Formula; Space group; Case; experiment; Theory; Remark; Result
ordered Cd0.5Zn0.5S; P-4m2; -4.5% strain along [100], no Poisson relaxation; -; MACE-MPA-0 (machine-learned potential); -; softest optical mode frequency at q = 0 (negative if unstable) 62.62 1/cm
In3PAsSb; P3m1; -; -; PBE; -; mean atomic volume 30 A^3/atom
ordered Na0.5Li0.5Se; P6_3/mmc; -; -; SevenNet-l3i5 (machine-learned potential); -; bulk modulus K 22 GPa
ordered GaSe0.5S0.5; -; freestanding sheet; -; PBEsol; -; calculated band gap 2.3 eV
NaGdO2; I4_1/amd; -; -; MACE-MPA-0 (machine-learned potential); without LO-TO splitting; ω_max(Γ) 390 1/cm
ordered CsCdCl1.5Br1.5; P-6m2; -; -; PBE; -; ΔHf -1.5 eV per atom
Hg3AsSe4I; P6_3mc; -; -; RPBE; -; hole effective mass (harmonic mean over directions) 1.110 mₑ
ordered Hf0.25Zr0.75Si; Pm; -; -; PBE; -; mean atomic volume 18 A^3/atom
zinc-blende Si0.5Ge0.5; F-43m; -; -; PBEsol; doubtful: it includes the strain energy of another functional's geometry; total energy with respect to the P21 structure 2.73 meV atom⁻¹
NbAgSi2; P4/nmm; -; -; PBE; doubtful: it includes the strain energy of another functional's geometry; ΔHf -0.2 eV per atom
Li2CuBi; Fm-3m; at 4 GPa; -; PBEsol; without LO-TO splitting; ω_max(Γ) 365 1/cm
Ca4SiIBr3; P-43m; -; -; LDA; -; mean atomic volume 35 A^3/atom
LiCrS2; C2/m; -; -; rSCAN; -; calculated band gap 1.6 eV
CdSe; Cmcm; -; -; LDA; doubtful; density of electronic states g(E) within roughly 0.2 eV on either side of the Fermi level 0.092 states/eV per atom
MnV2O6; C2/m; at 16 GPa; -; HSE06; -; largest atomic spin magnetic moment 4.328 Bohr magnetons
KLiTe; P4/nmm; (001)-plane biaxial strain: -1.5%; unstrained KLiTe (P4/nmm): a = 4.839, c = 7.717 Å (diffraction); PBEsol; -; "a-axis lattice constant 4.706 Å; lattice parameter c 7.760 Å; density 3.355 g/cc; avg. NN distance rNN 3.046 Å; min. Li–1NN distance 2.821 Å; longest Li–X distance (X = first-shell neighbor) 2.821 Å"
ordered Mg0.25Cd0.25Zn0.5S; P3m1; +1% equibiaxial strain in (0001), other strain components zero; -; rVV10; -; calculated band gap 1.7 eV
PbZnS2; R-3m; -; -; PBE; doubtful: the gap is so narrow that the bands may be inverted; electron effective mass 0.21 mₑ
FeNiB; Fmmm; -3% biaxial strain in the (010) plane, other dimensions held; -; LDA; -; "density of electronic states g(E) within roughly 0.2 eV on either side of the Fermi level 0.789 states/eV per atom; spin polarization near the Fermi level -13.69 %; largest atomic spin magnetic moment 1.742 Bohr magnetons"
SiSI2; C2/m; constrained to the SiSeI2 lattice; -; rev-vdW-DF2; -; density of electronic states g(E) within roughly 0.2 eV on either side of the Fermi level 0.440 states/eV per atom
eta-AuSn4; Ccce; +1.6% equibiaxial strain in (010), other strain components zero; -; WC; -; density of electronic states g(E) within roughly 0.2 eV on either side of the Fermi level 0.468 states/eV per atom
Cs2Cr2Al2O7; Imm2; -; -; PBE+U; -; mean atomic volume 19 A^3/atom
AuCrTe2; P-3m1; -; -; MACE-MPA-0 (machine-learned potential); not the ground state; mean atomic volume 24 A^3/atom
ZrPI; -; freestanding sheet, in-plane strain: +1%, biaxial; -; PBE; -; electron effective mass 0.61 mₑ
LaRu3Pb2; P6/mmm; 3 GPa; -; PW91; -; density of electronic states g(E) within roughly 0.2 eV on either side of the Fermi level 1.121 states/eV per atom
ordered Hf0.5Ti0.5Ge; Pmma; -; -; PBEsol; -; density of electronic states g(E) within roughly 0.2 eV on either side of the Fermi level 0.491 states/eV per atom
Sc2O3; Pna21; -; Sc2O3 (Ia-3): volume = 11.89 Å³/atom (296 K, diffraction); PBEsol; -; mean atomic volume 12 A^3/atom
MoIr2Si6; P-3m1; 5 GPa; -; PBE; -; calculated band gap 0.0 eV
silicon(IV) oxide; Pccn; (100)-plane biaxial strain: +1%; SiO2 (amorphous): electron mass = 0.5 m_e (film, tunnelling effective mass, thermally grown thin oxide, Fowler-Nordheim tunnelling); optB88-vdW; -; electron effective mass 0.54 mₑ
ZrPtSi; Pnma; shear strain of +0.75% between the [100] and [001] directions; -; PBE; -; "avg. NN distance rNN 2.587 Å; min. Zr–1NN distance 2.772 Å; longest Zr–X distance (X = first-shell neighbor) 3.514 Å"
monoclinic aluminum orthoniobate; C2/m; -; -; PBEsol; -; mean atomic volume 12 A^3/atom
CdZn5S6; Cm; (100)-plane biaxial strain: +1.6%; -; Stillinger-Weber (force field); -; "strain energy 3.835 meV atom⁻¹; average in-plane normal stress (+ tensile, − compressive) 1.874 GPa"